SCAN predicts that CdSnO2 (P4/mmm) has a density of states within about 0.2 eV of the Fermi level of 0.103 states/eV per atom.
r2SCAN predicts that Pt3ZnO6 (Cmmm) (+0.5% uniaxial strain along [100]) has a lattice constant a of 7.162 Å, a lattice constant b of 9.942 Å, a lattice constant c of 3.180 Å, a density of 10.95 g/cm³, a mean distance to the nearest neighbour of 2.018 Å and a shortest distance from O to its first shell of neighbours of 1.972 Å.
HSE06@PBE gives Mg2CdZn3Te6 (P3m1) a computed band gap of 1.85 eV.
PBE+D3(BJ) predicts that SiP2O7 (P63/m) (+3% biaxial strain in the (0001) plane) has a computed band gap of 5.81 eV.
When CdS (P63mc) is measured, the electronic permittivity is 5.26 and the refractive index is 2.5 (greenockite). LDA predicts that wurtzite CdS (P63mc) (remark: doubtful) has a mean electronic relative permittivity of 6.587 and a long-wavelength refractive index (mean over directions) of 2.566.
As measured, unstrained HfS2 (P-3m1) has an electronic permittivity of 6.2 (in the basal plane) and a refractive index of 2.49. PBE+D3(BJ) gives 1T-HfS2 (-1% uniaxial strain along [1-100]) a lowest optical phonon at the zone centre (negative if imaginary) of 150.2 cm⁻¹, a mean electronic relative permittivity of 9.181 and a long-wavelength refractive index (mean over directions) of 3.030.
PBE gives a sheet of As4Se4BrClI2 (+2.25% uniaxial strain along a shortest lattice vector) (remark: doubtful: the k-points may have missed a band edge, or a crossing of bands) an electron affinity of 4.14 eV.
PBE gives CrPtTe4 (P2/m) (at 8 GPa) a density of states within about 0.2 eV of the Fermi level of 0.326 states/eV per atom, a spin polarisation near the Fermi level of 8.27 % and a largest spin moment on one atom of 3.235 μB.
r2SCAN gives Sr8VPt3O16 (I-4) a largest spin moment on one atom of 0.940 μB.
PBEsol predicts that HfZnO3 (R32) (+1.5% uniaxial strain along [0001]) has a mean transverse strain of -0.394 %.
PBE+D3(BJ) gives BiVS4 (P2/m) (+1.5% uniaxial strain along [010]) a volume of 20.4 Å³ per atom.
PBE gives ZrTa2C3 (C2/m) (remark: doubtful: it includes the strain energy of another functional's geometry) an energy relative to the P21/m order of 1.495 meV/atom.
PET-OMat-S (machine-learned potential) gives CsSb (F-43m) an energy relative to the P212121 structure of 902.1 meV/atom.
MACE-MPA-0 (machine-learned potential) predicts that CdZnIn4O8 (F-43m) has a volume of 13.9 Å³ per atom.
PET-OMat-S (machine-learned potential) predicts that In4P3As (Amm2) has an energy of formation of -0.23 eV per atom.
PET-OMAD-S (machine-learned potential) predicts that Zr3Si3N8 (P-6) has a lowest optical phonon at the zone centre (negative if imaginary) of -141.7 cm⁻¹.
EAM (force field) gives CoTiNiAl (Pmmm) a volume of 13.9 Å³ per atom.
rVV10 predicts that GeBi3SbTe7 (P3m1) (-0.75% biaxial strain in the (0001) plane) has a lattice constant a of 4.405 Å, a lattice constant c of 24.36 Å, a density of 6.955 g/cm³, a mean distance to the nearest neighbour of 3.102 Å, a shortest distance from Ge to its first shell of neighbours of 3.057 Å and a longest distance from Ge to its first shell of neighbours of 3.066 Å.
r2SCAN predicts that GeSi5C2 (R3m) (+2% biaxial strain in the (0001) plane) has a density of states within about 0.2 eV of the Fermi level of 0.185 states/eV per atom.
r2SCAN predicts that GaAl2InO6 (R3) (+2.25% shear strain between [1-100] and [0001]) has a mean distance to the nearest neighbour of 1.917 Å, a shortest distance from Al to its first shell of neighbours of 1.874 Å and a longest distance from Al to its first shell of neighbours of 2.029 Å.
r2SCAN gives SrBaZr2O6 (P4/mmm) (-0.75% uniaxial strain along [100]) a volume of 14.5 Å³ per atom.
HSE06@PBE gives In4Ga4SSe7 (Pm) (-1.2% uniaxial strain along [010]) a computed band gap of 1.31 eV.
PBE gives YSc2In2N5 (Immm) a volume of 12.8 Å³ per atom.
SevenNet-l3i5 (machine-learned potential) predicts that ordered Ge0.7Si0.3 (R3m) has an elastic constant C44 of 31.30 GPa, a Poisson's ratio (Hill average) of 0.294, a Vickers hardness (empirical estimate) of 5.138 GPa, a longitudinal speed of sound in a polycrystal of 5.179 km/s, a transverse speed of sound in a polycrystal of 2.796 km/s and an elastic Debye temperature of 328.6 K.
As measured, unstrained CsCl (Pm-3m) has a volume of 35.04 Å³/atom (diffraction). revPBE+D3 predicts that alpha-CsCl (Pm-3m) (-1% biaxial strain in the (111) plane) has a volume of 38.3 Å³ per atom.
PBE gives Na2Te (Fm-3m) an energy relative to the P63/mmc structure of -72.29 meV/atom.
PBEsol predicts that MnFe5 (P2/m) has a volume of 10.8 Å³ per atom.
r2SCAN predicts that ordered W0.5Mo0.5N (P3m1) (+1% biaxial strain in the (10-10) plane) (remark: doubtful) has a mean Fermi velocity of 3.622 10⁵ m/s.
LDA predicts that CoAl2 (P-3m1) (spins ferromagnetic) has a density of states within about 0.4 eV of the Fermi level of 0.652 states/eV per atom, a spin polarisation near the Fermi level of -4.85 %, a shear modulus (Hill average) of 62.83 GPa, a Young's modulus (Hill average) of 162.0 GPa, an elastic constant C11 of 206.7 GPa and an elastic constant C12 of 93.20 GPa.
PBE predicts that GeBiInTe4 (I-4m2) (remark: doubtful) has a density of states within about 0.2 eV of the Fermi level of 0.411 states/eV per atom.
PBEsol gives Rb2CsScF6 (I4/m) (+1.2% biaxial strain in the (110) plane) an energy relative to the unstrained cell of 0.821 meV/atom and a mean in-plane stress, positive in tension of 0.756 GPa.
PBE gives CsY2CAs (P4mm) a computed smallest direct gap of 0.430 eV.